## MnCoNi6 (space group Pmm2), uniaxial [001] strain of +1.5%
DFT (PBE) results
D(E) averaged from about 0.2 eV below to about 0.2 eV above E_F: 1.173 states/eV per atom
DOS spin polarization near E_F: -63.90 %
maximum local spin moment: 3.245 μB
strain-induced change in total energy: 1.678 meV atom⁻¹
longitudinal stress in uniaxial tension (+) or compression (−): 3.336 GPa

## Sr2ScMnO5F (space group Pmmm), with the lattice vectors of Sr2GaMnO5F
DFT (PBEsol) results
remark: doubtful
D(E) averaged from about 0.2 eV below to about 0.2 eV above E_F: 0.090 states/eV per atom
DOS spin polarization near E_F: 97.23 %

## B3SbN2As2 (space group P3m1), with the lattice vectors of B3AlN2As2
DFT (PBEsol) results
D(E) averaged from about 0.2 eV below to about 0.2 eV above E_F: 0.211 states/eV per atom

## Ta4MoC5 (space group C2/m)
DFT (PBEsol) results
D(E) averaged from about 0.2 eV below to about 0.2 eV above E_F: 0.327 states/eV per atom

## HfWN2 (space group P-6m2), +2% biaxial strain in the (10-10) plane
DFT (r2SCAN) results
D(E) averaged from about 0.2 eV below to about 0.2 eV above E_F: 0.083 states/eV per atom
strain-induced change in total energy: 17.54 meV atom⁻¹
direction-averaged in-plane stress σ_ip (positive for tension): 12.54 GPa

## CuSnAl2S5 (space group P3m1), pressurized to 4 GPa
DFT (PBE) results
D(E) averaged from about 0.2 eV below to about 0.2 eV above E_F: 0.325 states/eV per atom

## Mn3CuZn4 (space group Cmmm), +1.2% shear strain between [010] and [001]
DFT (PBEsol) results
D(E) averaged from about 0.2 eV below to about 0.2 eV above E_F: 0.661 states/eV per atom
DOS spin polarization near E_F: -47.01 %
maximum local spin moment: 2.725 μB
strain-induced change in total energy: 0.352 meV atom⁻¹
shear stress component: 0.812 GPa

## ScCuSi (space group P-62m)
WC results
D(E) averaged from about 0.2 eV below to about 0.2 eV above E_F: 0.199 states/eV per atom

## Si5C (space group I-4m2), +2% uniaxial strain along [001]
revTPSS results
D(E) averaged from about 0.2 eV below to about 0.2 eV above E_F: 0.064 states/eV per atom

## vanadium oxymonochloride (space group Pmmn), (001)-plane biaxial strain: -1.6%
DFT (LDA) results
D(E) averaged from about 0.2 eV below to about 0.2 eV above E_F: 1.038 states/eV per atom
DOS spin polarization near E_F: 100 %
maximum local spin moment: 1.794 μB
measured: unstrained VOCl (Pmmn): ordered moment = 1.3 μB (for V, 2 K, neutron powder diffraction)

## MoReSe4 (space group P-6m2)
DFT (r2SCAN) results
D(E) averaged from about 0.2 eV below to about 0.2 eV above E_F: 0.596 states/eV per atom

## CoNi3Si4 (space group Pm), uniaxial [010] strain of +1%
r2SCAN+rVV10 results
D(E) averaged from about 0.2 eV below to about 0.2 eV above E_F: 0.272 states/eV per atom

## Zr2CN (space group R-3m), -0.5% biaxial strain in the (0001) plane
rev-vdW-DF2 results
D(E) averaged from about 0.2 eV below to about 0.2 eV above E_F: 0.254 states/eV per atom
average v_F: 8.112 10⁵ m/s

## CsCl-type TaMo
AM05 results
D(E) averaged from about 0.2 eV below to about 0.2 eV above E_F: 0.592 states/eV per atom
average v_F: 7.976 10⁵ m/s

## Ag2CoSn (space group P4/nmm)
DFT (PBEsol) results
D(E) averaged from about 0.2 eV below to about 0.2 eV above E_F: 0.471 states/eV per atom

## MoAg (space group Cmme)
DFT (PBE) results
D(E) averaged from about 0.2 eV below to about 0.2 eV above E_F: 0.609 states/eV per atom
average v_F: 5.621 10⁵ m/s